First-principles data

[rev-vdW-DF2] palladium dioxide (P6_3mc, #186): bulk modulus K = 74 GPa
[r²SCAN] RuPdP (F-43m, #216): electron-phonon coupling constant λ = 0.201, electronic mean free path ℓ at 300 K = 18.52 nm
[HSE] AuCuAl2O4 (P-6m2, #187), on the lattice of AuCuGa2O4: calculated lowest direct bandgap = 3.198 eV
[PET-OMAD-S (machine-learned potential)] HP3-silicon disulfide: E_f = -0.66 eV atom⁻¹ [experiment: SiS2 (Ibam): formation enthalpy -250.6 kJ/mol, or -0.8658 eV/atom (298 K)]
[HSE] Mn3AuN (P-4m2, #115): mean atomic volume = 14.0 Å³/atom
[PBEsol+DMFT] NiGaF6 (R-3, #148): long-time d-shell moment in the paramagnet (maximum over sites) = 2.815 μB, largest instantaneous d-electron local moment = 2.844 μB
[r²SCAN] AlPSSe3 (P1, #1): min. optical phonon freq. at Γ (imag. as negative) = 63.60 1/cm, average high-frequency dielectric constant = 5.548, polarization-averaged long-wavelength refractive index = 2.356
[optB88-vdW] SnSeTe (P6_3mc, #186), on the lattice of TiSeTe: mean density of states in a window of roughly ±0.2 eV centred on E_F = 0.568 states/eV per atom
[optB86b-vdW] La3YLu2Se3S3 (Cm, #8) (remark: doubtful: it includes the strain energy of another functional's geometry): E_f = -2.07 eV atom⁻¹
[GGA-PBEsol] SrCa2NAs (P4/mmm, #123): stiffness matrix element C33 = 137.3 GPa, stiffness matrix element C44 = 40.47 GPa, Poisson's ratio (Hill) = 0.176, polycrystalline P-wave velocity = 5.787 km s⁻¹, shear sound speed (polycrystalline) = 3.629 km s⁻¹, Debye characteristic temperature from elastic data = 421.8 K
[r²SCAN] Al6AsN5 (P31m, #157) (remark: doubtful): harmonic average of the effective mass of holes over crystal directions = 1.710 m0
[GGA-PBEsol] Ta2NbN3 (P-62c, #190): mean density of states in a window of roughly ±0.4 eV centred on E_F = 0.137 states/eV per atom, Hill-averaged shear modulus G_H = 191.8 GPa, VRH-averaged elastic modulus E = 479.4 GPa, highest zone-center phonon frequency of the computed cell = 686.4 1/cm, ΔE_mix vs. P-62m TaN and P-62m NbN = 0.095 meV per atom, Poisson's ratio (Hill) = 0.250
[HSE] ZnInGaTe2Se2 (C2, #5): mean atomic volume = 29.4 Å³/atom
[r²SCAN] SrRhSn (P4/nmm, #129), +3% uniaxial strain along [110], other dimensions held: min. optical phonon freq. at Γ (imag. as negative) = 71.61 1/cm
[GGA-PBEsol] TaTiC2 (Pmmn, #59): mean atomic volume = 10.4 Å³/atom
[HSE] Al5N2PAs2 (Cm, #8): calculated lowest direct bandgap = 1.426 eV
[GGA-PBEsol] lutetium tantalate (Cmcm, #63), on the lattice of LuVO4 (remark: without LO-TO splitting): maximum zone-center phonon frequency (no LO-TO splitting) = 909 1/cm
[DFT-LDA] Rb2Zn2OSe2 (C2/m, #12), -1% uniaxial strain along [100]: E_strained − E_unstrained = 0.643 meV per atom, uniaxial stress (tension positive) = -0.917 GPa
[HSE] Ag2AuIn (P4/mmm): bulk modulus K = 94 GPa
[WC] Hf3ZrN2S2 (P3m1, #156) (remark: doubtful: it includes the strain energy of another functional's geometry): E_f = -1.70 eV atom⁻¹
[GGA-PBEsol] Ir2RhCu (Pmm2, #25), on the lattice of Ir2RhPt: electron-phonon coupling constant λ = 0.390, electronic mean free path ℓ at 300 K = 4.919 nm
[DFT-LDA] TiRhPdCu (Pmmm, #47) (remark: doubtful: it includes the strain energy of another functional's geometry): E_f = -0.58 eV atom⁻¹
[r²SCAN] CrRh2Sn (I4/mmm), -2% uniaxial strain along [110]: calculated band gap E_g = 0.00 eV
[DD-r²SCANH] barium gallate (P2_1, #4): calculated band gap E_g = 6.51 eV
[GGA-PBEsol] BaScMg2In2 (P-3m1, #164): E_f = -0.31 eV atom⁻¹
[TPSS] ScHf4N4 (I4/m): mean density of states in a window of roughly ±0.2 eV centred on E_F = 0.341 states/eV per atom
[B1WC] Cd2As3P (C2, #5) (remark: doubtful: it includes the strain energy of another functional's geometry): ΔE_mix vs. I4122 CdAs2 and I4122 CdP2 = 11.33 meV per atom
[HSE] Fr2SnCl4 (I4/mmm, #139): calculated band gap E_g = 2.12 eV
[HSE] Cd3Zn2STe4 (Imm2, #44): calculated band gap E_g = 1.55 eV
[HSE] Cs2SnCl2I2 (I4/mmm, #139), +1.6% biaxial strain in the (100) plane, other dimensions held: calculated lowest direct bandgap = 2.214 eV, E_strained − E_unstrained = 2.097 meV per atom, average in-plane stress (tensile positive) = 0.450 GPa [experiment: unstrained Cs2SnCl2I2 (I4/mmm): optical gap 2.62 eV]
[TPSS] Rh3Co (Pm-3m, #221): magnetic moment = 0.77 μB/atom
[PET-OMat-S (machine-learned potential)] Mn2IrB2 (Cmmm, #65): Hill-averaged shear modulus G_H = 144.2 GPa, VRH-averaged elastic modulus E = 349.8 GPa, Poisson's ratio (Hill) = 0.213, polycrystalline P-wave velocity = 5.970 km s⁻¹, shear sound speed (polycrystalline) = 3.606 km s⁻¹, Debye characteristic temperature from elastic data = 556.6 K